Simulation summary

Formula  Symmetry  Method  Remark  Result  measured
L12 Pt<sub>3</sub>Zn  -  DFT (PBE)  doubtful  mean carrier speed at the Fermi energy 3.786 10⁵ m/s  -
In<sub>2</sub>Al<sub>5</sub>As<sub>7</sub>  I-4m2, tetragonal  HSE06 hybrid DFT  -  computed band gap 1.95 eV  -
TaSbO<sub>5</sub>  Pm, monoclinic  HSE06@PBE  -  computed band gap 2.69 eV  -
In2AsSb  P-4m2  HSE03  -  computed band gap 0.00 eV  InAs0.50Sb0.50 (alloy, zinc blende, F-43m): band gap 0.11 eV (film, 5 K, magneto-infrared transmission)